Calculated properties

Q: What does DFT (r2SCAN) give for rhombohedral double perovskite Ba2BiTaO6 ((0001) in-plane biaxial strain of +0.8%)?
A: The calculated smallest direct gap is 2.914 eV.
In the lab, Ba2BiTaO6 (R-3) shows a band gap of 3.2 eV (film, 40 nm, optical absorption).

Q: What does hybrid DFT (HSE06) give for layered hexagonal AlN (initial structure: P63/mmc)?
A: The calculated smallest direct gap is 4.749 eV.
As measured, AlN (F-43m) has a smallest direct gap of 5.93 eV (film, spectroscopic ellipsometry).

Task: estimate the DFT (PBE) result for V2Nb in P-3m1, #164.
Answer: volume 15.5 Å³ per atom

Task: estimate the DFT (PBE) result for Li4HgGeO4 in C2/m, #12 (6 GPa).
Answer: density of states within about 0.2 eV of the Fermi level 0.157 states/eV per atom

Task: estimate the PET-OMat-S (machine-learned potential) result for ordered In0.75Al0.25Sb in R3m, #160 (+4.5% biaxial (0001) strain at constant perpendicular cell length).
Answer: energy relative to the unstrained cell 38.16 meV/atom and mean in-plane stress, positive in tension 3.479 GPa

Q: What does WC give for NiSi2 in Fm-3m, #225 (4 GPa)?
A: The density of states within about 0.2 eV of the Fermi level is 0.297 states/eV per atom and the mean Fermi velocity is 6.659 10⁵ m/s.

Q: What does DFT (PBE) give for Ba2TiSnO6 in P4/mmm (at 3 GPa) (remark: doubtful)?
A: The hole mass (harmonic mean over directions) is 1.193 m_e.

Q: What does DFT (PBE) give for ScHf2Nb in Pmm2 (+1.5% biaxial strain in the (001) plane, other dimensions held)?
A: The mean distance to the nearest neighbour is 3.087 Å, the shortest distance from Hf to its first shell of neighbours is 3.060 Å and the longest distance from Hf to its first shell of neighbours is 3.290 Å.

Q: What does PET-OMat-S (machine-learned potential) give for PbTi2SnO6 in P4/mmm, #123 (6 GPa)?
A: The volume is 12.0 Å³ per atom.

Task: estimate the DFT (PBEsol) result for a 2D sheet of HfSnS2Se2 (ε_yy = +2%, other strain components zero, y in-plane and ⊥ shortest lattice vector).
Answer: energy relative to the unstrained cell 2.904 meV/atom and uniaxial stress, positive in tension 1.191 N/m

Q: What does DFT (PBE) give for Ti3GeO8 in Immm?
A: The density is 4.551 g/cm³, the mean distance to the nearest neighbour is 1.938 Å, the lattice constant a is 5.923 Å, the lattice constant b is 6.508 Å, the lattice constant c is 6.517 Å and the mean distance from the Ti site to its 6 nearest neighbours is 1.973 Å.

Task: estimate the DFT (PBE) result for hexagonal SmH3O3.
Answer: magnetic moment 0.71 μB per atom

Task: estimate the PET-OMat-S (machine-learned potential) result for RuCuAl12 in Amm2, #38 (5 GPa).
Answer: volume 15.2 Å³ per atom

Q: What does DFT-LDA give for In2SbF in P-6m2?
A: The volume is 22.3 Å³ per atom.

Task: estimate the DFT (PBEsol) result for ordered InGa0.5Al0.5Se3 in P-6m2, #187.
Answer: lowest optical phonon at the zone centre (negative if imaginary) -125.6 cm⁻¹

Task: estimate the DFT (PBEsol) result for KLaZr2O6 in Amm2, #38 (remark: doubtful).
Answer: electron effective mass 0.72 electron masses

Q: What does PET-OMat-S (machine-learned potential) give for SiGe5Sb8 in Pm (remark: without LO-TO splitting)?
A: The highest zone-center phonon is 321 cm⁻¹.

Q: What does DFT (PBE) give for ordered LiTa0.5Nb0.5O3 in R-3, #148 (strained +1.5% in shear between [11-20] and [1-100])?
A: The energy relative to the unstrained cell is 0.817 meV/atom and the shear stress is 1.605 GPa.

Q: What does DFT (PBE) give for a 2D sheet of Hf2PtS5Se?
A: The electron effective mass is 1.33 electron masses.

Task: estimate the PBEsol+SOC result for PtPdSi2 in Pmc2_1, #26 (+2% [001] uniaxial strain).
Answer: density of states within about 0.2 eV of the Fermi level 0.255 states/eV per atom

Q: What does PET-OMAD-S (machine-learned potential) give for chalcopyrite AgGaS2?
A: The formation energy is -0.52 eV per atom.
As measured, it has a formation enthalpy of -302.8 kJ/mol (298 K, EMF).

Q: What does MACE-MPA-0 (machine-learned potential) give for BaSr2Pb3O9 in P-3m1, #164?
A: The volume is 16.0 Å³ per atom.

Task: estimate the TPSS result for BaLa2Zr in P-6m2 (remark: doubtful).
Answer: mean Fermi velocity 2.512 10⁵ m/s

Q: What does DFT (PBE) give for La2ReO5 in P4/n, #85 (remark: doubtful: it includes the strain energy of another functional's geometry)?
A: The formation energy is -2.78 eV per atom.